DFT (LDA) gives Ca3S2Se (space group P-3m1) (ε_biax = -1.2% in the (10-10) plane) a calculated smallest direct gap of 2.753 eV.

DFT-r2SCAN gives TlBa2NaI6 (space group R3) a lowest optical phonon at the zone centre (negative if imaginary) of 24.91 cm⁻¹, a mean electronic relative permittivity of 3.371, a long-wavelength refractive index (mean over directions) of 1.836 and a birefringence (extraordinary less ordinary index) of -0.013.

DFT (LDA) predicts that Al5Cu4Rh (space group P4/m) has a density of states within about 0.2 eV of the Fermi level of 0.224 states/eV per atom.

DFT-r2SCAN predicts that Sn6Si3Ge (space group R3m) (1.5 GPa) has a change in volume of -2.500 %.

Experiment gives CdTe (F-43m) a thermal conductivity of 7.5 W/(m K) (300 K). PET-MAD-S 1.6 (machine-learned potential) predicts that sphalerite-type cadmium telluride has a mean lattice thermal conductivity at 300 K of 5.809 W/(m K) and a mean lattice thermal conductivity at 300 K with a single isotope of each element of 5.933 W/(m K).

DFT-PBEsol gives NbTa5N6 (space group P-62m) a volume of 10.4 Å³/atom.

MACE-MPA-0 (machine-learned potential) gives NiCu3La6 (space group Amm2) a formation energy of -0.13 eV/atom.

WC predicts that Y2Fe4Si3Ge (space group Amm2) (+2.4% biaxial strain in the (001) plane) has a calculated band gap of 0.00 eV.

PBEsol+SOC predicts that Ni2CoGe3 (space group P4/mmm) has a net magnetic moment of 0.10 μB/atom.

BEEF-vdW predicts that Cu2STe (space group R3m) has a density of states within about 0.2 eV of the Fermi level of 0.800 states/eV per atom.

DFT-PBEsol predicts that Sr2SnSiGe (space group Pm) has a density of states within about 0.2 eV of the Fermi level of 0.353 states/eV per atom, a shear modulus (Hill average) of 28.27 GPa, a Young's modulus (Hill average) of 70.07 GPa, a Poisson's ratio (Hill average) of 0.239, a longitudinal speed of sound in a polycrystal of 4.096 km/s and a transverse speed of sound in a polycrystal of 2.399 km/s.

OFR2 predicts that PdAuYLa (space group F-43m) has a density of states within about 0.2 eV of the Fermi level of 0.761 states/eV per atom and a mean Fermi velocity of 4.614 10⁵ m/s.

DFT-r2SCAN predicts that AuK3I2 (space group I4/mmm) has a mean electron effective mass of 0.65 m_e.

DFT-r2SCAN predicts that InAuHf (space group F-43m) (+2% biaxial strain in (001), no Poisson relaxation) has a mean distance to the nearest neighbour of 2.818 Å, a shortest distance from Au to its first shell of neighbours of 2.818 Å and a longest distance from Au to its first shell of neighbours of 2.818 Å.

PBEsol+U predicts that V2ZrBaO8 (space group P-3m1) has a calculated band gap of 3.19 eV.

DFT-HSE06 predicts that GeSi3 (space group I-42d) (uniaxial [100] strain of +3%, laterally clamped) has a mean distance to the nearest neighbour of 2.391 Å, a shortest distance from Ge to its first shell of neighbours of 2.427 Å and a longest distance from Ge to its first shell of neighbours of 2.427 Å.

BEEF-vdW gives CuBi2ReO6 (space group C2/m) a volume of 14.2 Å³/atom.

DFT-HSE06 gives TiMoZrTe6 (space group R3) a density of states within about 0.4 eV of the Fermi level of 0.252 states/eV per atom, a spin polarisation near the Fermi level of 36.50 % and a largest spin moment on one atom of 2.124 μB.

DFT-r2SCAN gives Cd3BAsO3 (space group P63/mmc) (in the Ca3BAsO3 lattice) a calculated band gap of 0.00 eV.

DFT-PBEsol predicts that RhLaLiSb (space group F-43m) has a formation energy of -0.80 eV/atom.

DFT-PBEsol gives Al2Ir (space group C2/m) a lowest optical phonon at the zone centre (negative if imaginary) of 62.41 cm⁻¹, an electron-phonon coupling constant λ of 0.585 and an electrons' mean free path at 300 K of 5.184 nm.

PET-OMAD-S (machine-learned potential) gives Zn3Mg3Se5Te (space group P3m1) a lowest optical phonon at the zone centre (negative if imaginary) of 24.72 cm⁻¹.

DFT-HSE06 gives CaGeN (space group P4/nmm) a density of states within about 0.2 eV of the Fermi level of 0.146 states/eV per atom.

DFT-r2SCAN gives tricalcium silicate (Ca3SiO5) (space group P-43m) (in the Ca3GeO5 lattice) a mean distance to the nearest neighbour of 2.000 Å and a mean distance from the Si site to its 4 nearest neighbours of 1.638 Å.

PET-OMAD-S (machine-learned potential) predicts that Sn4PdPt (space group P4/mmm) has an elastic constant C44 of 8.62 GPa, a Poisson's ratio (Hill average) of 0.433, a longitudinal speed of sound in a polycrystal of 3.364 km/s, a transverse speed of sound in a polycrystal of 1.157 km/s and an elastic Debye temperature of 139.1 K.

DFT-r2SCAN predicts that Zn2SSe (space group P-4m2) (3 GPa) has a volume of 20.3 Å³/atom.

DFT-r2SCAN predicts that Na2CdSnS4 (space group I-4) has a calculated band gap of 2.45 eV.

PET-OMAD-S (machine-learned potential) predicts that ScCuHfS4 (space group Imma) has a shear modulus (Hill average) of 35.85 GPa, a Young's modulus (Hill average) of 94.34 GPa, a Poisson's ratio (Hill average) of 0.316, a longitudinal speed of sound in a polycrystal of 5.114 km/s, a transverse speed of sound in a polycrystal of 2.654 km/s and an elastic Debye temperature of 329.4 K.

DFT (LDA) gives Cu4Zr3Ge2 (space group P-62m) a formation energy of -0.54 eV/atom.

DFT-PBEsol predicts that AuAg2Ti (space group I4/mmm) (remark: without LO-TO splitting) has a highest zone-center phonon frequency of 221 cm-1.

DFT-PBEsol predicts that NaBa2TaO5 (space group Immm) (remark: doubtful) has a hole mass (harmonic mean over directions) of 5.585 m_e.

DFT-HSE06 predicts that molybdenum phosphide (MoP) (space group Pnma) has a lowest optical phonon at the zone centre (negative if imaginary) of 171.6 cm⁻¹.